Computed values

PBEsol gives the (110) surface of SrZrO3 (space group C2/c) (11.1 Å film) an ionisation energy of 4.69 eV. PET-OMAD-S (machine-learned potential) gives hexagonal BiPbK (space group P63mc, no. 186) a Hill shear modulus of 9.44 GPa, an aggregate Young's modulus Y (VRH) of 24.09 GPa, a stiffness matrix element C11 of 32.32 GPa, a stiffness matrix element C12 of 15.09 GPa, a stiffness matrix element C13 of 11.57 GPa and a stiffness matrix element C33 of 23.55 GPa. HSE06 gives the pyrite palladium pernitride (001) surface (9.7 Å film) an electron affinity of 4.07 eV. HSEsol predicts that tetragonal Ni2FeNb (space group I4/mmm, no. 139) has a magnetization M of 0.61 μB/atom. SevenNet-l3i5+D3(BJ) (machine-learned potential) predicts that chalcopyrite AGS has a stiffness matrix element C44 of 13.57 GPa, a ν (Hill average) of 0.402, an aggregate compressional wave velocity V_P of 4.282 km s⁻¹, a transverse elastic wave velocity in the polycrystal of 1.732 km s⁻¹ and a Debye temperature Θ_D from the average sound velocity of 210.6 K. As measured, AgGaS2 (I-42d) has a C44 of 24.1 GPa (chalcopyrite, Brillouin scattering), a Poisson's ratio of 0.37 and a Debye temperature of 255 K. MACE-MPA-0+D3(BJ) (machine-learned potential) predicts that a neutral Se vacancy (site 4 of 5) in Cd2Zn3Se5 (space group R3m) (40-atom cell, from the pure elements) has a ΔE_f of 2.43 eV. PBEsol predicts that the rhombohedral Pd6Ca2Si (0001) surface (space group R-3m, no. 166) (5.0 Å film) has a work function of 4.57 eV. r²SCAN gives Sc4Pt2CuZn (space group C2/m) a volume per atom of 17.6 Å3/atom.